Computed values

Compound	Symmetry	Case	experiment	Theory	Remark	Result
SrLaAg2Sn2	P-3m1	-	-	vdW-DF-cx	-	volume 26.9 Å³/atom
Ga$_2$Zr$_6$P	P-62m	-	-	PET-MAD-S 1.6 (machine-learned potential)	-	lowest optical phonon at the zone centre (negative if imaginary) 72.57 cm⁻¹
Cu$_8$TiZrSc$_2$	I4/mmm	on the lattice of Sc2ZrTiAg8	-	PBEsol+DMFT	-	calculated band gap 0.00 eV
GaNiPt$_2$	P4/mmm	+6.75% shear strain between [001] and [100]	-	PBEsol	-	calculated band gap 0.00 eV
Hf3TiC4	P4/mmm	-	-	WC	-	volume 11.8 Å³/atom
CaMg2PAs	P3m1	-	-	TASK	-	calculated band gap 2.44 eV
Zr$_3$Sb	Pm-3m	on the lattice of Ti3Sb	-	HSE06	-	calculated band gap 0.00 eV
NbGeAs	I4mm	-	-	PBEsol	-	lowest optical phonon at the zone centre (negative if imaginary) 164.3 cm⁻¹
GaIn$_5$As$_2$Sb$_4$	P3m1	-	-	HISS+SOC	-	volume 31.3 Å³/atom
Na3Ag3Sb2	R-3m	+2% uniaxial strain along [0001]	-	PBEsol	-	volume 25.3 Å³/atom
L12 triiron aluminide	-	-	Fe3Al (Fm-3m): ordered moment 1.5 μB (for Fe)	PBEsol	-	density of states within about 0.4 eV of the Fermi level 0.726 states/eV per atom; spin polarisation near the Fermi level -21.42 %; highest zone-centre vibration of the computed cell 376.0 cm⁻¹; largest spin moment on one atom 2.320 μB
Zn$_2$SiO$_4$ (zinc orthosilicate)	I-42m	-	Zn2SiO4 (R-3): refractive index 1.72	HSE06+BSE	-	binding energy of the lowest direct exciton 0.542 eV; energy of the lowest bright exciton 4.586 eV; refractive index at 589 nm with excitons 1.758
TiHfMoC3	Imm2	-	-	PET-OMAD-S (machine-learned potential)	-	bulk modulus 260 GPa
CrBa$_2$SbO$_6$	Fm-3m	+1.5% biaxial strain in the (111) plane	-	PBEsol	-	largest spin moment on one atom 2.506 μB; energy relative to the unstrained cell 5.946 meV/atom; mean in-plane stress, positive in tension 4.802 GPa
HgAg$_2$Cl$_2$Br$_2$	C2	-	-	r²SCAN	-	volume 29.8 Å³/atom
HfTiN$_2$	R-3m	-	-	HSE06	-	calculated band gap 0.00 eV
InNbO4	Pnc2	+1.2% biaxial strain in the (001) plane	-	HSE06+BSE	-	binding energy of the lowest direct exciton 0.497 eV; refractive index at 589 nm with excitons 2.341
CdZn3Te4	R3m	-	-	r²SCAN	-	static permittivity 10.7
Ga$_2$SiS	I-42d	+2% uniaxial strain along [100]	-	r²SCAN	-	volume 21.7 Å³/atom
Cd2Sn2As2BiSb	C2	+2.4% uniaxial strain along [100]	-	PBEsol	-	volume 31.8 Å³/atom
NiBaAs$_2$	Cmcm	-	-	HSE06	without LO-TO splitting	top optical phonon 226 cm-1
BaAl$_2$O$_4$ (barium aluminum oxide)	Ama2	+1% biaxial strain in the (001) plane	-	SCAN+rVV10	-	energy relative to the unstrained cell 1.639 meV/atom; mean in-plane stress, positive in tension 1.945 GPa
MgBa$_2$O$_2$Cl$_2$	C2/m	-	-	r2SCAN+D3(BJ)-ATM	-	energy of formation -2.83 eV/atom
AlGa$_2$As$_3$	P3m1	+3.6% biaxial strain in the (0001) plane, other dimensions held	-	DD-PBE0	-	calculated band gap 0.64 eV
CdMg$_3$Ge$_8$	R-3m	-	-	vdW-DF2	-	energy of formation 0.04 eV/atom
PtBaS$_6$	P-1	-	-	HSE06	-	calculated smallest direct gap 2.410 eV
GeMg$_4$SeTe$_4$	I4/mmm	at 4 GPa	-	PBEsol0	-	calculated smallest direct gap 1.788 eV
KFrI$_2$	R-3m	-	-	BEEF-vdW	-	bulk modulus 9 GPa
Al$_6$GaAs$_5$Sb$_2$	R3m	-	-	PET-MAD-S 1.6 (machine-learned potential)	-	lowest optical phonon at the zone centre (negative if imaginary) 35.32 cm⁻¹; mean lattice thermal conductivity at 300 K 27.71 W/(m K); lattice thermal conductivity across the c axis at 300 K 33.23 W/(m K); lattice thermal conductivity along the c axis at 300 K 16.67 W/(m K); mean lattice thermal conductivity at 300 K with a single isotope of each element 28.04 W/(m K)
Rb$_2$PoCl$_6$	Fm-3m	-	-	PBEsol	-	lowest optical phonon at the zone centre (negative if imaginary) -27.52 cm⁻¹; mean electronic relative permittivity 3.306; long-wavelength refractive index (mean over directions) 1.818; birefringence (extraordinary less ordinary index) 0.000
Zr$_3$Se$_2$SH$_3$Cl$_3$	Cm	-	-	r2SCAN+D3(BJ)	-	energy of formation -1.54 eV/atom
InBa$_2$O$_3$Cl	P4/nmm	-	-	PBEsol	without LO-TO splitting	top optical phonon 567 cm-1